Compound & Symmetry & System & Theory & Remark & Result & measured \\
\hline
Sr2CrRuO6 & P4/mcc, #124 & - & r2SCAN+U & - & heat of formation -2.44 eV/atom & - \\
Rb7Mn2I11 & C2/c, #15 & - & r2SCAN+U & the magnetic order is undecided & maximum local moment m_max 4.67 μ_B; magnetisation μ_0M 0.00 T; energy gain of the FM state over the most stable alternative spin configuration 0.0 meV per magnetic atom & - \\
LaRhB & P213, #198 & - & DFT-r2SCAN & - & net spin moment 0.00 Bohr magnetons per atom & - \\
Fe2PdS4 & I4/m, #87 & - & r2SCAN+rVV10 & - & heat of formation -0.40 eV/atom & - \\
Tl2SnS3 & Pnma, #62 & - & r2SCAN+rVV10 & - & net spin moment 0.00 Bohr magnetons per atom & - \\
Fe7Al8 & C2/m & - & DFT-r2SCAN & - & K_0 138 GPa & - \\
Mo3Al4B2 & C2/m, #12 & - & DFT-r2SCAN & - & volume per atom 12.8 Å^3/atom & - \\
CeTaC2 & R-3m, #166 & - & DFT-r2SCAN & - & D_calc 10.50 g/cc; ΔE vs. competing phases 24 meV/atom; atomization energy per atom 7.32 eV/atom; DOS at E_F 0.52 per eV per atom & - \\
LiLaSe2 & R-3m & (0001) surface & DFT-r2SCAN & - & surface energy σ 0.27 J/m^2 & - \\
W2CrCu3 & P63/mmc, #194 & - & DFT-r2SCAN & - & heat of formation 0.32 eV/atom & - \\
TiGeMoS4 & P1, #1 & - & r2SCAN+rVV10 & - & D_calc 4.27 g/cc; ΔE vs. competing phases 74 meV/atom; atomization energy per atom 4.90 eV/atom; DOS at E_F 0.16 per eV per atom & - \\
ScNiAs & P-62m, #189 & - & r2SCAN+rVV10 & - & K_0 139 GPa & - \\
Th2GaAs & I41/amd & (100) surface & r2SCAN+rVV10 & - & surface energy σ 1.11 J/m^2 & - \\
MgBe8C3N2 & I-4m2, #119 & - & diffusion Monte Carlo on cohesion (with LDA's fixed nodes, against r2SCAN+rVV10) & - & DMC correction to E_coh -0.35 eV/atom & - \\
TiMo2N4 & C2/m, #12 & - & the RPA on formation and cohesion (on r2SCAN's orbitals) & - & RPA atomization energy per atom 5.81 eV/atom & - \\
Mn2Si3O8 & P-4, #81 & - & DFT-HSE06 & - & calculated direct band gap 2.39 eV & - \\
SrCuMoN3 & P21/c & no spin & DFT-r2SCAN & - & D_calc 5.27 g/cc; atomization energy per atom 4.91 eV/atom & - \\
La2FeRhTe6 & P2/c, #13 & - & r2SCAN+rVV10 & - & maximum local moment m_max 3.16 μ_B; magnetisation μ_0M 0.00 T; absolute value of the spin polarization at E_F 0.00 %; energy gain of the FM state over the most stable alternative spin configuration -63 meV per magnetic atom & - \\
Pd6Te & R-3m, #166 & - & DFT-r2SCAN & - & D_calc 11.43 g/cc; ΔE vs. competing phases 43 meV/atom; atomization energy per atom 3.97 eV/atom; DOS at E_F 0.67 per eV per atom & - \\
Ba3Fe4Pd2As6 & I4/mmm, #139 & - & DFT-r2SCAN & - & volume per atom 21.9 Å^3/atom & - \\
Cu3In2Sb4 & P3 & - & r2SCAN+rVV10 & - & D_calc 6.52 g/cc; ΔE vs. competing phases 53 meV/atom; atomization energy per atom 3.24 eV/atom; DOS at E_F 0.23 per eV per atom & - \\
Cu3ScO6 & Cmmm, #65 & - & r2SCAN+U & - & net magnetic moment per magnetic atom with unconstrained spin directions 0.00 μ_B & - \\
FeSc2Te4 & P2/m, #10 & - & r2SCAN+rVV10 & - & D_calc 5.64 g/cc; atomization energy per atom 4.33 eV/atom & - \\
Ca3RuInP4 & P4/nmm, #129 & - & DFT-r2SCAN & - & calculated band gap 0.00 eV & - \\
GeSb2Se5 & P2/m, #10 & - & r2SCAN+rVV10 & - & heat of formation -0.24 eV/atom & - \\
fergusonite lanthanum niobate & C2/c, #15 & - & DFT-r2SCAN & - & calculated band gap 4.32 eV & band gap = 4.35 eV (monoclinic fergusonite, powder, UV-vis diffuse reflectance) \\
MgSi5 & P31m, #157 & - & PET-MAD, harmonic, on a structure that the potential relaxed and DFT didn't & - & lowest Γ-point optical phonon frequency from a machine-learned potential (negative if imaginary) 34 cm⁻¹; highest Γ-point phonon frequency without LO-TO splitting (machine-learning potential) 507 cm⁻¹; lowest cell-doubling zone-boundary phonon frequency (MLIP, imaginary modes shown as negative) 17 cm⁻¹; largest imaginary phonon frequency from a machine-learning potential (given as negative, 0 if none) 0 cm⁻¹; upper limit of the phonon spectrum predicted by an ML potential 507 cm⁻¹; mean phonon frequency ⟨ω⟩ (MLIP) 300 cm⁻¹ & - \\
CdGaAsPo & P3m1, #156 & - & DFT-r2SCAN & - & volume per atom 29.7 Å^3/atom & - \\
post-spinel NaCrTiO4 & - & - & r2SCAN+U & - & energy lowering from the most stable collinear to a spiral spin structure 0.5 meV per magnetic atom; turn angle per unit length of the magnetic spiral 318 ° per nm; spin-spiral period 11 angstrom; angular deviation δθ from collinearity for the nearest twisted spin pair in the magnetic spiral 86 deg & - \\
(100) KCuWS4 surface & I-4, #82 & - & DFT-r2SCAN & - & surface energy σ 0.10 J/m^2 & - \\
CsCr2OsO6 & P63/mcm, #193 & - & r2SCAN+U & - & shear modulus 23 GPa; Young's modulus 60 GPa & - \\
(001) Sc3Co4Pd2In3 surface & I4/mmm, #139 & - & DFT-r2SCAN & - & surface energy σ 1.55 J/m^2 & - \\